DFT results

At the DFT (r2SCAN) level, the Sc-Mg compound ScMg7 [No. 166] shows a crystallographic density Dx of 1.98 g/cc, an energy relative to competing phases of 16 meV atom⁻¹, a cohesive energy of the solid of 2.00 eV per atom and an electronic density of states at the Fermi level N(EF) of 0.46 per eV per atom. According to r2SCAN+rVV10, La2PSe [No. 166] has a crystallographic density Dx of 5.77 g/cc, an energy relative to competing phases of -11 meV atom⁻¹, a cohesive energy of the solid of 5.80 eV per atom and an electronic density of states at the Fermi level N(EF) of 0.39 per eV per atom. At the Boltzmann equation in PET-MAD, on a structure that the potential relaxed and DFT didn't level, Sr2HgTeO6 [No. 14] (temperature: 300) shows an off-diagonal fraction κOD/κL at 300 K (phonon Boltzmann transport, MLFF) of 18 %, a four-phonon scattering rate normalized to the total rate for heat-carrying phonons at 300 K (BTE with MLP force constants) of 8 % and a MLIP-BTE mean free path Λ50 at 50% thermal conductivity accumulation at 300 K of 9.4 nm. According to DFT (r2SCAN), Nb5B8Cl2 [No. 166] has a smallest principal value of the plasma frequency tensor of 1.20 eV, an ωp (maximum over directions) of 6.16 eV, a Fermi velocity (RMS average) of 5.74 10⁵ m/s, a ρλ product of 12.1 10⁻¹⁶ Ω m², a (ρλ)_min (best transport axis) of 8.4 10⁻¹⁶ Ω m² and a ρ × λ (worst-case axis) of 118.6 10⁻¹⁶ Ω m². Experiment gives CsAuBr3 (I4/mmm) a band gap of 1.6 eV (optical measurement). According to r2SCAN+rVV10, tetragonal CsAuBr3 perovskite [No. 139] has a calculated bandgap of 0.42 eV. According to r2SCAN+rVV10, TaNbSe2S4 [P21/m] has a highest plasma frequency ωp in any direction of 2.65 eV and a plasma frequency anisotropy ωp,max/ωp,mid of 2.6. At the r2SCAN+rVV10, for the best-conducting or the mean polarisation level, AcTe3S [No. 129] shows a lowest plasmon energy (best-conducting or mean polarization) of 13.09 eV. According to DFT (r2SCAN), TbSiBO5 [No. 144] (remark: 4f levels left out) has a calculated lowest direct bandgap of 6.09 eV. According to DFT-PBEsol, the Y-Mg-Ru compound Y3Mg4Ru2 [No. 139] has a ΔHf of -0.18 eV per atom. According to hybrid DFT (HSE06), TlCuZrS3 (thallium copper zirconium sulfide) [No. 63] has a net spin moment of 0.00 Bohr magnetons per atom. According to DFT (r2SCAN), SrCdBiH [P-3m1] has a cell volume per atom of 25.5 A^3/atom. According to DFT (r2SCAN), Zr2TlN (zirconium thallium nitride) [No. 194] has a plasma energy ħω_p (r2SCAN) of 3.65 eV, a r2SCAN square-wire resistivity ρ (w = 8 nm, T = 300 K) of 62.4 μΩ cm, a r2SCAN electron-phonon resistivity at 77 K in the Ziman approximation of 6.06 μΩ cm, a temperature coefficient of resistivity (TCR) due to electron-phonon scattering at 300 K of 0.39 % per K, a Drude momentum relaxation time at T = 300 K calculated with r²SCAN of 8.5 fs and a maximum-to-minimum directional resistivity ratio from the r²SCAN functional of 1.2.